Simulation summary

Crystal & Space group & experiment & Theory & Mean atomic volume [A^3/atom] \\
\hline
Ca6AuGa5 & Cmmm & - & DFT-r2SCAN & 24.1 \\
K2CoF5 & Pmmm & - & r²SCAN+U & 16.8 \\
CaMn2Al9 & P6/mmm & - & DFT-r2SCAN & 16.5 \\
Ca6Ag3Si5 & Cm & - & DFT-r2SCAN & 23.0 \\
Mg4Ga5Al2 & P2/m & - & DFT-r2SCAN & 18.3 \\
V3MoS6 & P6322 & - & DFT-r2SCAN & 16.2 \\
Sc4TiAl5 & P4/mmm & - & DFT-r2SCAN & 18.6 \\
Na3InS3 & C2/c & volume 25.03 Å³/atom (diffraction) & r²SCAN+rVV10 & 24.6 \\
Tl2BaMoCl8 & P2/m & - & r²SCAN+U+rVV10 & 29.9 \\
La6MgCo3 & Cmc21 & - & DFT-r2SCAN & 27.4 \\
La2MgSb4 & P-4m2 & - & r²SCAN+rVV10 & 30.6 \\
Mn5B6 & Cmmm & - & DFT-r2SCAN & 8.2 \\
Cs2Cu2PaSe4 & C2/m & - & r²SCAN+rVV10 & 27.8 \\
Pb12Ta9O20F29 & I4/m & volume 14.68 Å³/atom (diffraction) & DFT-r2SCAN & 14.6 \\
Cu6IO8Br & Fm-3m & - & DFT-r2SCAN & 12.4 \\
Ni2Pt3Zn4 & C2/m & - & DFT-r2SCAN & 13.4 \\
TiPd4Pt & Cmmm & - & DFT-r2SCAN & 14.9 \\
Ti3CrB4 & Pm & - & DFT-r2SCAN & 9.9 \\
MgRh3Al2 & P-3m1 & - & DFT-r2SCAN & 13.6 \\
K2TiSb2S6 & C2/m & - & r²SCAN+rVV10 & 25.5 \\
Hf4MoZn3 & P4/mmm & - & DFT-r2SCAN & 18.0 \\
Cs2Au2Se3 & C2/c & volume 33.66 Å³/atom (diffraction) & r²SCAN+rVV10 & 33.0 \\
K2PaUS6 & P4/mmm & - & r²SCAN+rVV10 & 28.1 \\
Cs2KAm2Si4O14 & Cmmm & - & DFT-r2SCAN & 16.1 \\